C in Fd-3m (at 3 GPa) was studied in GGA-PBEsol, where its a equals 3.549 Å, its crystal density equals 3.570 g cm⁻³, its average nearest-neighbor distance ⟨d_NN⟩ equals 1.537 Å, its min. C–1NN distance equals 1.537 Å, its distance from C to its farthest first-shell neighbor equals 1.537 Å and its dilatation ΔV/V equals -0.655 %. In experiments on C (cubic diamond, Fd-3m) at ambient pressure, a = 3.566 Å (X-ray diffraction). In experiments on C (cubic, Fd-3m) at ambient pressure, the density is 3.51 g/cm³. Within GGA-PBEsol, ordered Ga0.5Al0.5Sb in P-4m2, tetragonal is found to have an a of 4.346 Å, a unit-cell parameter c of 6.133 Å, a crystal density of 4.877 g cm⁻³, an average nearest-neighbor distance ⟨d_NN⟩ of 2.656 Å, a min. Ga–1NN distance of 2.653 Å and a distance from Ga to its farthest first-shell neighbor of 2.653 Å.